Simulation summary

| Crystal | Symmetry | System | Method | Remark | Result | measured |
|---|---|---|---|---|---|---|
| half-Heusler LiMgP | F-43m | - | r²SCAN | - | average lattice thermal conductivity at 300 K 12.63 W m⁻¹ K⁻¹; directionally averaged lattice thermal conductivity at 300 K without isotope scattering 13.11 W m⁻¹ K⁻¹ | - |
| kesterite-type Cu2S4SnZn | - | -1.5% [001] uniaxial strain | PBEsol | doubtful: differences from other cells or methods may come from unequal k-meshes, smearings or other settings | average lattice thermal conductivity at 300 K 12.60 W m⁻¹ K⁻¹; κ_ph(300 K) perpendicular to the c axis 12.78 W m⁻¹ K⁻¹; c-axis phonon thermal conductivity κ_ph at T = 300 K 12.25 W m⁻¹ K⁻¹; directionally averaged lattice thermal conductivity at 300 K without isotope scattering 12.86 W m⁻¹ K⁻¹ | unstrained Cu2S4SnZn (I-4): thermal conductivity = 4.72 W/(m K) (300 K) |
| FGaLi2O2 | P-3m1, #164 | - | r²SCAN | - | average lattice thermal conductivity at 300 K 9.569 W m⁻¹ K⁻¹; κ_ph(300 K) perpendicular to the c axis 12.46 W m⁻¹ K⁻¹; c-axis phonon thermal conductivity κ_ph at T = 300 K 3.783 W m⁻¹ K⁻¹; directionally averaged lattice thermal conductivity at 300 K without isotope scattering 9.668 W m⁻¹ K⁻¹ | - |
| MgO3Zn2 | I4/mmm, #139 | pressurized to 1.5 GPa | PET-MAD-S 1.6 (machine-learned potential) | - | average lattice thermal conductivity at 300 K 14.55 W m⁻¹ K⁻¹; κ_ph(300 K) perpendicular to the c axis 15.80 W m⁻¹ K⁻¹; directionally averaged lattice thermal conductivity at 300 K without isotope scattering 14.81 W m⁻¹ K⁻¹ | - |
| Cu2InO4Y | R-3m, #166 | superlattice period 2 + 2 | r²SCAN | - | average lattice thermal conductivity at 300 K 12.07 W m⁻¹ K⁻¹; κ_ph(300 K) perpendicular to the c axis 11.40 W m⁻¹ K⁻¹; c-axis phonon thermal conductivity κ_ph at T = 300 K 13.42 W m⁻¹ K⁻¹; directionally averaged lattice thermal conductivity at 300 K without isotope scattering 12.17 W m⁻¹ K⁻¹ | - |
| CdHg3S8Zn4 | P3m1, #156 | - | r²SCAN | doubtful | average lattice thermal conductivity at 300 K 1.102 W m⁻¹ K⁻¹; κ_ph(300 K) perpendicular to the c axis 1.400 W m⁻¹ K⁻¹; c-axis phonon thermal conductivity κ_ph at T = 300 K 0.508 W m⁻¹ K⁻¹; directionally averaged lattice thermal conductivity at 300 K without isotope scattering 1.120 W m⁻¹ K⁻¹ | - |
| ordered Ge0.75Sn0.25 | P-3m1, #164 | - | PET-OMat-S (machine-learned potential) | metallic, and in good metals electrons carry most of the heat; the lattice part leaves out scattering by electrons, so may be too high | average lattice thermal conductivity at 300 K 17.56 W m⁻¹ K⁻¹; κ_ph(300 K) perpendicular to the c axis 20.10 W m⁻¹ K⁻¹; c-axis phonon thermal conductivity κ_ph at T = 300 K 12.47 W m⁻¹ K⁻¹; directionally averaged lattice thermal conductivity at 300 K without isotope scattering 18.89 W m⁻¹ K⁻¹ | - |
| ordered Sn0.25Si0.75 | P-4m2, #115 | pressurized to 0.5 GPa | PET-MAD-S 1.6 (machine-learned potential) | - | average lattice thermal conductivity at 300 K 59.71 W m⁻¹ K⁻¹; κ_ph(300 K) perpendicular to the c axis 65.01 W m⁻¹ K⁻¹; c-axis phonon thermal conductivity κ_ph at T = 300 K 49.12 W m⁻¹ K⁻¹; directionally averaged lattice thermal conductivity at 300 K without isotope scattering 66.41 W m⁻¹ K⁻¹ | - |
| Al3PSb2 | I-4m2, #119 | pressurized to 6 GPa | PET-OMat-S (machine-learned potential) | - | average lattice thermal conductivity at 300 K 17.84 W m⁻¹ K⁻¹; κ_ph(300 K) perpendicular to the c axis 20.36 W m⁻¹ K⁻¹; directionally averaged lattice thermal conductivity at 300 K without isotope scattering 18.00 W m⁻¹ K⁻¹ | - |
| Sn | Cmcm | - | PET-OMat-S (machine-learned potential) | - | average lattice thermal conductivity at 300 K 5.748 W m⁻¹ K⁻¹; directionally averaged lattice thermal conductivity at 300 K without isotope scattering 5.882 W m⁻¹ K⁻¹ | Sn (I41/amd): thermal conductivity = 62.2 W/(m K) (solid metal) |
| zincblende CdSe | F-43m, #216 | - | PBEsol | - | average lattice thermal conductivity at 300 K 9.005 W m⁻¹ K⁻¹; directionally averaged lattice thermal conductivity at 300 K without isotope scattering 9.329 W m⁻¹ K⁻¹ | CdSe (P63mc): thermal conductivity = 4.53 W/(m K) (295 K) |
| normal spinel In2MgO4 | - | - | r²SCAN | - | average lattice thermal conductivity at 300 K 25.07 W m⁻¹ K⁻¹; directionally averaged lattice thermal conductivity at 300 K without isotope scattering 25.17 W m⁻¹ K⁻¹ | - |